{"formula": "AlGaInAs3 (11-20) surface", "sg": "#156", "case": "8.2 Å film", "xc": "hybrid DFT (HSE06)", "calculated minimum direct energy gap [eV]": 1.966}
{"formula": "VHf2S4Te2", "case": "two-dimensional structure", "xc": "HISS", "remark": "doubtful: this k-mesh is coarse for a metal", "work function Φ [eV]": 6.39}
{"formula": "Al5Cu2AgCo2", "sg": "#8", "case": "neutral copper self-interstitial (Cu_i), 30-atom cell", "xc": "HISS", "remark": "doubtful: the average over energy may be far from the value at the Fermi level itself, and can even change the other way", "D(E) averaged from about 0.4 eV below to about 0.4 eV above E_F [states/eV per atom]": 0.210}
{"formula": "GaPd2S3", "sg": "#8", "xc": "DFT (PBEsol)", "average volume per atom [Å^3/atom]": 18.6}
{"formula": "Nb2ZrC2", "case": "film, in (100) orientation,, about 10 Å thick (on the ordered crystal's own axes), with B for the outermost C", "xc": "hybrid DFT (HSE06)", "work function Φ [eV]": 3.99}
{"formula": "TiNb4TaC3", "sg": "#8", "case": "neutral niobium monovacancy (VNb) (site 2 of 4), 36-atom cell", "xc": "DFT (PBEsol)", "D(E) averaged from about 0.4 eV below to about 0.4 eV above E_F [states/eV per atom]": 0.518}
{"formula": "SnNi5Ge", "sg": "#123", "case": "germanium-site silicon (SiGe), 1 in 4", "xc": "hybrid DFT (HSE06)", "ΔE_sub [eV]": -0.70}
{"formula": "SnCs2Br2Cl4", "sg": "#139", "case": "bromine-site iodine (IBr), 1 in 8", "xc": "r²SCAN+D3(BJ)", "remark": "doubtful: it includes the strain energy of another functional's geometry", "ΔE_sub [eV]": 0.59}
{"formula": "CaAg6Ga4", "sg": "P-6m2", "xc": "PET-MAD-S 1.6 (machine-learned potential)", "shear modulus (VRH average) [GPa]": 20.32, "Young's modulus (Voigt–Reuss–Hill average) [GPa]": 55.86, "elastic tensor component C11 [GPa]": 103.2, "elastic tensor component C12 [GPa]": 70.49, "elastic tensor component C13 [GPa]": 55.43, "elastic tensor component C33 [GPa]": 99.57}
{"formula": "RhPO5", "sg": "#15", "case": "neutral oxygen monovacancy (VO) (site 2 of 3), 28-atom cell", "xc": "DFT (r2SCAN)", "remark": "doubtful: the average over energy may be far from the value at the Fermi level itself, and can even change the other way", "D(E) averaged from about 0.4 eV below to about 0.4 eV above E_F [states/eV per atom]": 0.279}
{"formula": "CoBaP2O7", "sg": "#2", "case": "phosphorus-site silicon (SiP) (site 1 of 2), 1 in 12", "xc": "hybrid DFT (HSE06)", "remark": "doubtful: it includes the strain energy of another functional's geometry", "ΔE_sub [eV]": 1.31}
{"formula": "Nb4Hf2CN5", "sg": "#156", "case": "neutral nitrogen monovacancy (VN) (site 1 of 5), 48-atom cell", "xc": "r²SCAN+SOC", "D(E) averaged from about 0.4 eV below to about 0.4 eV above E_F [states/eV per atom]": 0.315}
{"formula": "fcc Au", "case": "substitutional iridium dopant (IrAu), 1 in 27", "xc": "DFT-LDA", "remark": "doubtful", "D(E) averaged from about 0.4 eV below to about 0.4 eV above E_F [states/eV per atom]": 0.316}
{"formula": "Zn2CdS3 (11-20) surface", "sg": "#160", "case": "5.8 Å film", "xc": "BLYP", "VBM depth below vacuum [eV]": 5.63}
{"formula": "ZnSr2O2I2", "sg": "#139", "xc": "MACE-MPA-0+D3(BJ) (machine-learned potential)", "lowest ω_opt(Γ) (< 0 if imaginary) [cm⁻¹]": 56.60}
{"formula": "Ti4GaS8", "sg": "F-43m", "case": "Br substituting for S (3-fold site), 12.5% Br", "xc": "DFT (r2SCAN)", "unit cell dimension a [Å]": 9.993, "average distance from the dopant site to its 3 nearest neighbors [Å]": 2.571, "change in average atomic volume [%]": 0.722}
{"formula": "WPd8", "sg": "I4/mmm", "xc": "mBEEF", "D(E) averaged from about 0.4 eV below to about 0.4 eV above E_F [states/eV per atom]": 0.782}
{"formula": "NiPt2W", "case": "film, in (100) orientation,, about 10 Å thick ({110} on the underlying tetragonal axes)", "xc": "hybrid DFT (HSE06)", "calculated VBM–CBM gap [eV]": 0.00}
{"formula": "chalcopyrite CuBSe2", "case": "copper-site zirconium (ZrCu), 1 in 8", "xc": "DFT (PBEsol)", "calculated max. energy gap near E_F [eV]": 0.967, "calculated HOMO-LUMO gap [eV]": 0.000}
{"formula": "NiRu2PtGe4", "sg": "#6", "case": "ruthenium-site gold (AuRu) (site 1 of 2), 25% Au", "xc": "DFT (r2SCAN)", "unit cell dimension a [Å]": 5.479, "lattice parameter b [Å]": 3.542, "unit-cell parameter c [Å]": 6.369, "average distance from the dopant site to its 6 nearest neighbors [Å]": 2.666, "change in average atomic volume [%]": 3.751}
{"formula": "wolframite-type MoNiO4 (001) surface", "case": "9.7 Å film", "xc": "BEEF-vdW", "remark": "not the ground state", "largest atomic spin magnetic moment [μ_B]": 1.509}
{"formula": "half-Heusler MgLiN (110) surface", "case": "7.0 Å film", "xc": "WC", "remark": "doubtful: it includes the strain energy of another functional's geometry", "γ_surf [J m-2]": 1.42}
{"formula": "AlNi5Se2", "sg": "#139", "xc": "rVV10", "enthalpy of formation [eV atom⁻¹]": -0.38}
{"formula": "PbMgSe2 (100) surface", "sg": "#12", "case": "4.0 Å film", "xc": "DFT (PBEsol)", "VBM depth below vacuum [eV]": 4.80}
{"formula": "Ir2ZnAl", "sg": "Fm-3m", "xc": "DFT (PBEsol)", "calculated VBM–CBM gap [eV]": 0.00}
{"formula": "InScS3", "case": "neutral scandium monovacancy (VSc) in a sheet, 20-atom cell", "xc": "DFT (r2SCAN)", "remark": "doubtful: the cell, or its vacuum, may be too small for this result", "largest atomic spin magnetic moment [μ_B]": 0.375}
{"formula": "W2Zr2C3 (11-20) surface", "sg": "#166", "case": "4.7 Å film", "xc": "DFT (r2SCAN)", "work function Φ [eV]": 3.47}
{"formula": "MnGaAl2", "sg": "I4/mmm", "case": "(100) surface, 7.5 Å film", "xc": "SOGGA", "remark": "doubtful", "work function Φ [eV]": 4.51}
{"formula": "Ti5Tl3", "sg": "Cmmm", "xc": "DFT (r2SCAN)", "D(E) averaged from about 0.4 eV below to about 0.4 eV above E_F [states/eV per atom]": 0.893, "spin polarisation of the electronic states near the Fermi level [%]": 7.10, "largest atomic spin magnetic moment [μ_B]": 1.027}
{"formula": "Ga2Te5", "sg": "#87", "case": "gallium-site mercury (HgGa), 1 in 16", "xc": "r²SCAN+rVV10", "calculated max. energy gap near E_F [eV]": 1.128, "calculated HOMO-LUMO gap [eV]": 0.000, "observed": "Ga2Te5 (I4/m): smallest direct gap = 1.36 eV (film, optical absorption corrected for scattering)"}
{"formula": "NiRu2", "sg": "#63", "xc": "hybrid DFT (HSE06)", "D(E) averaged from about 0.4 eV below to about 0.4 eV above E_F [states/eV per atom]": 0.817}
{"formula": "PbSnSSe", "sg": "P21/m", "case": "(010) surface, 6.3 Å film", "xc": "DFT (PBEsol)", "electron affinity [eV]": 4.03}